Formula & Space group & System & lab value & Theory & Result \\
\hline
orthorhombic Sr₂NiTeO₆ & Immm, #71 & spins parallel & - & HSE06 & largest spin moment on one atom 1.738 μB \\
monoclinic Cu₂NiSnO₄ & P2/m, #10 & spins up-up-down-down & - & HSEsol & largest spin moment on one atom 1.692 μB; energy relative to the parallel start -1.678 meV per Ni atom \\
TaRuPt4 & F-43m & - & - & r²SCAN & largest spin moment on one atom 1.762 μB; Poisson's ratio (Hill average) 0.309; longitudinal speed of sound in a polycrystal 4.703 km/s; transverse speed of sound in a polycrystal 2.471 km/s; elastic Debye temperature 325.6 K \\
tetragonal PbMn₄Se₂Te₃ & I4̄m2, #119 & - & - & r²SCAN & largest spin moment on one atom 4.486 μB \\
tetragonal Rb₂MoOCl₅ & I4mm, #107 & -1% biaxial strain in the (110) plane & - & DD-r2SCANH & largest spin moment on one atom 0.942 μB \\
trigonal Rb₂AgCrI₆ & P3̄m1, #164 & - & - & MS1 & largest spin moment on one atom 3.078 μB \\
monoclinic MnAsS₄ & C2/m, #12 & spins up-up-down & - & rev-vdW-DF2 & largest spin moment on one atom 2.329 μB; energy relative to the parallel start 39.01 meV per Mn atom; density of states within about 0.4 eV of the Fermi level 0.296 states/eV per atom; spin polarisation near the Fermi level -16.41 % \\
rhombohedral BaReF₆ & R3̄, #148 & - & - & vdW-DF & largest spin moment on one atom 2.213 μB \\
orthorhombic VW₃O₈ & Immm, #71 & -3.6% uniaxial strain along [001] & - & HSE06 & largest spin moment on one atom 1.857 μB \\
rhombohedral RbTmO₂ & R3̄m, #166 & - & - & HSEsol & largest spin moment on one atom 1.943 μB \\
FeGaI6 & Cm & at 1 GPa & - & HSE06+D3 & largest spin moment on one atom 3.810 μB \\
Ba2LaRuO6 & R-3 & +2% uniaxial strain along [0001] & unstrained Ba2LaRuO6 (P-1): ordered moment = 1.96 μB (powder, for Ru, neutron diffraction) & MGGAC & largest spin moment on one atom 2.243 μB \\
Rb2CuCrCl6 & P-3m1 & spins 120° spiral & - & HSE06 & largest spin moment on one atom 2.738 μB; energy relative to the parallel start 1.105 meV per Cr atom \\
monoclinic K₄NiO₄ & C2/m, #12 & spins alternating (110) planes & - & PBEsol & largest spin moment on one atom 0.889 μB; energy relative to the ferromagnetic start 29.97 meV per Ni atom \\
tetragonal CsRb₂MnO₄ & I4̄, #82 & on the lattice of CsRb2ReO4 & - & PBEsol & largest spin moment on one atom 1.588 μB \\
triclinic NiAsO₂ & P1, #1 & spins ferromagnetic & - & r²SCAN & largest spin moment on one atom 1.617 μB \\